DFT results

Experimentally, ZnV2O6 (C2) has an optical gap of 2.09 eV (from a Tauc plot for an indirect gap, at an unstated temperature, by diffuse reflectance, on a powder).
Task: estimate the optB86b-vdW result for zinc metavanadate (C2) (-3% strain along [100], no Poisson relaxation).
Answer: calculated E_g 2.5 eV